CdAl4As2P2S (space group Pm) was studied in HSE06, where its lattice constant a equals 6.864 Å, its lattice constant b equals 3.964 Å, its lattice constant c equals 16.50 Å, its density equals 3.467 g/cm³, its mean distance to the nearest neighbour equals 2.389 Å and its β of the conventional cell equals 97.98 °.
In experiments on BaV3O8 (P21/m), a = 7.432, b = 5.549, c = 8.2 Å (monoclinic, powder XRD, on the paper's own axes). Within PBEsol, barium vanadium oxide (BaV₃O₈) (space group P2₁/m) is found to have a lattice constant a of 7.390 Å, a lattice constant b of 5.497 Å, a lattice constant c of 8.187 Å, a density of 4.381 g/cm³, a mean distance to the nearest neighbour of 1.763 Å and a β of the conventional cell of 107.6 °.
Within r2SCAN, Ba2LaIrO6 (space group C2/m) is found to have a lattice constant a of 10.48 Å, a lattice constant b of 6.036 Å, a lattice constant c of 6.113 Å, a density of 7.384 g/cm³, a mean distance to the nearest neighbour of 2.174 Å and a β of the conventional cell of 125.3 °.
Within r2SCAN, hafnium nickel germanide (HfNi₆Ge₆) (space group P6/mmm) (biaxial ε∥ = +1.5%, (0001) plane) is found to have a lattice constant a of 5.144 Å, a lattice constant c of 7.663 Å, a density of 9.138 g/cm³, a mean distance to the nearest neighbour of 2.441 Å, a shortest distance from Ni to its first shell of neighbours of 2.420 Å and a longest distance from Ni to its first shell of neighbours of 2.664 Å.
In the lab, Bi2Ge3O9 (P63/m) shows a = 7.006, c = 9.786 Å (diffraction). Bi₂Ge₃O₉ (space group P6₃/m) was studied in r2SCAN+D3(BJ), where its lattice constant a equals 6.957 Å, its lattice constant c equals 9.853 Å, its density equals 6.272 g/cm³, its mean distance to the nearest neighbour equals 1.800 Å, its shortest distance from O to its first shell of neighbours equals 1.735 Å and its longest distance from O to its first shell of neighbours equals 1.780 Å.
Within r2SCAN, Hf2Ti2In (space group Pmmm) (+2% biaxial strain in the (001) plane) is found to have a lattice constant a of 3.271 Å, a lattice constant b of 4.138 Å, a lattice constant c of 15.18 Å, a density of 9.171 g/cm³, a mean distance to the nearest neighbour of 2.952 Å and a shortest distance from Hf to its first shell of neighbours of 2.957 Å.
Sr₂GeO₂Te₂ (space group C2/m) was studied in HSE06, where its lattice constant a equals 11.92 Å, its lattice constant b equals 4.098 Å, its lattice constant c equals 7.738 Å, its density equals 5.478 g/cm³, its mean distance to the nearest neighbour equals 2.315 Å and its β of the conventional cell equals 120.9 °.
Experimentally, unstrained Li2SrNb2O7 (I4/mmm) has a = 3.958, c = 18.011 Å (diffraction). lithium strontium niobium oxide (Li₂SrNb₂O₇) (space group I4/mmm) (biaxial ε∥ = +0.5%, (001) plane) was studied in HSE06, where its lattice constant a equals 3.957 Å, its lattice constant c equals 18.03 Å, its density equals 4.697 g/cm³, its mean distance to the nearest neighbour equals 2.025 Å, its shortest distance from Li to its first shell of neighbours equals 2.060 Å and its longest distance from Li to its first shell of neighbours equals 2.060 Å.